Calculated properties

Crystal	Space group	Case	Theory	Remark	Result	experimental value
orthorhombic BaVMnP2	F222, #22	-	DFT (PBEsol)	not the ground state	density of states within about 0.4 eV of the Fermi level 0.799 states/eV per atom; spin polarisation near the Fermi level 6.72 %; largest spin moment on one atom 1.851 μB; energy relative to the I-4m2 order 18.17 meV/atom	-
O3-NaScO2	R-3m	+2.25% shear strain between [0001] and [1-100]	DD-RSH-CAM	-	onset of strong absorption (10 per μm) 8.358 eV; reflectance at 589 nm 7.283 %; refractive index at 589 nm 1.739; extinction coefficient at 589 nm 0.000; refractive index at 193 nm 1.961; extinction coefficient at 193 nm 0.000	-
triclinic Ba4Hg2AsP3	P1, #1	P1 order with 44% unlike pairs	hybrid DFT (HSE06)	-	calculated band gap 0.88 eV	-
tetragonal Ca4ZnO5	I4, #79	+0.5% biaxial strain in the (001) plane	hybrid DFT (HSE06)	-	calculated smallest direct gap 4.780 eV; energy relative to the unstrained cell 0.418 meV/atom; mean in-plane stress, positive in tension 1.246 GPa	-
CrFe2Rh	I-4m2	-	optB86b-vdW	doubtful: it includes the strain energy of another functional's geometry	formation energy 0.01 eV/atom	-
La4Ni3PdO10	P-1	-	DFT (r2SCAN)	-	largest spin moment on one atom 1.602 μB	-
tetragonal CrRh2Ni9	P4/mmm, #123	-	DFT (r2SCAN)	-	magnetic moment 0.95 μB/atom	-
orthorhombic Zr3HfO8	Pmm2, #25	-	hybrid DFT (HSE06)	-	calculated smallest direct gap 5.907 eV	-
tetragonal Ba9Ge4O	I4/m, #87	+1.5% uniaxial strain along [001], other dimensions held	DFT (PBEsol)	-	energy relative to the unstrained cell 1.308 meV/atom; uniaxial stress, positive in tension 0.825 GPa	-
CaPdSn	P21/c	-	HSE12s	-	calculated band gap 0.00 eV	-
SnGeS3	-	2D form, +2% biaxial strain in its plane	DFT (PBEsol)	-	energy relative to the unstrained cell 2.481 meV/atom; mean in-plane stress, positive in tension 0.658 N/m	-
hexagonal TiPdGe	P-62m, #189	+2.4% uniaxial strain along [0001]	SevenNet-l3i5 (machine-learned potential)	-	volume 15.9 Å³/atom	unstrained TiPdGe (P-62m): volume 15.52 Å³/atom (293 K, diffraction)
hexagonal Sc3Co2Ag3	P-62m, #189	-	SevenNet-l3i5 (machine-learned potential)	-	shear modulus (Hill average) 25.20 GPa; Young's modulus (Hill average) 69.44 GPa; elastic constant C11 146.4 GPa; elastic constant C12 82.09 GPa; elastic constant C13 70.14 GPa; elastic constant C33 122.0 GPa	-
monoclinic SnGe4Te5	C2/m, #12	-	DFT (PBEsol)	-	volume 26.6 Å³/atom	-
hexagonal KIrS2	P6_3/mmc, #194	-	DFT (PBEsol)	-	elastic Debye temperature 314.2 K	-
tetragonal Ba4Hf3S10	I4/mmm, #139	-	DFT (r2SCAN)	-	lattice constant a 4.973 Å; lattice constant c 35.57 Å; density 5.306 g/cm³; mean distance to the nearest neighbour 2.677 Å	-
B19 MoRh	Pmma	-1.2% uniaxial strain along [100]	DFT (PBEsol)	-	calculated band gap 0.00 eV	unstrained MoRh (phase not stated): band gap 0 eV (a metal, no gap)
LaIr2Al2	I4/mmm	-	hybrid DFT (HSE06)	-	calculated band gap 0.00 eV	-
trigonal RbNaPb2Sb2	P3m1, #156	-	DFT (r2SCAN)	-	volume 36.7 Å³/atom	-
MgZn3SSe3	P3m1	-	SG4	-	elastic constant C33 116.5 GPa; elastic constant C44 16.75 GPa; Poisson's ratio (Hill average) 0.341; longitudinal speed of sound in a polycrystal 4.520 km/s; transverse speed of sound in a polycrystal 2.218 km/s; elastic Debye temperature 263.0 K	-
monoclinic Ga4SeS3	Pm, #6	-	MACE-MPA-0+D3(BJ) (machine-learned potential)	-	energy relative to the Cm order -0.025 meV/atom	-
Sr2MgBr6	C2/m	-	r2SCAN+D3(BJ)	-	bulk modulus 26 GPa	-
monoclinic In6S2Te7	C2/m, #12	-	SG4	doubtful: it includes the strain energy of another functional's geometry	formation energy -0.25 eV/atom	-
trigonal Cd4SeTe3	P3m1, #156	-	Stillinger-Weber (force field)	-	shear modulus (Hill average) 21.98 GPa; Young's modulus (Hill average) 56.73 GPa; elastic constant C11 75.84 GPa; elastic constant C12 31.54 GPa; elastic constant C13 27.88 GPa; elastic constant C33 79.71 GPa	-